Q: What does GGA-PBE give for orthorhombic VRh [Cmmm]?
A: The V/N is 13.7 A^3/atom.
Measurements on VRh (P4/mmm) find a volume of 13.58 Å³/atom (diffraction).

Q: What does HSE06 give for tetragonal LiAlSnSe4 [I-4]?
A: The calculated electronic band gap is 2.53 eV.

Task: estimate the PBEsol, at 300 K with vibrations result for cubic sodium tungsten bronze Na3W4O12 [Im-3].
Answer: vibrationally corrected PBEsol equilibrium volume at room temperature 12.10 A^3/atom

Q: What does r²SCAN give for Li2ZnAl [Fm-3m]?
A: The α_sol (flat surface) is 22 %, the −ε_1/ε_2 at 633 nm is 0.36, the R(633 nm) is 66 %, the luminous transmittance in daylight (10 nm film) is 13 %, the polarization-dependent reflectance difference (633 nm) is 0 points and the ω_p,mid/ω_p,max (principal values) is 1.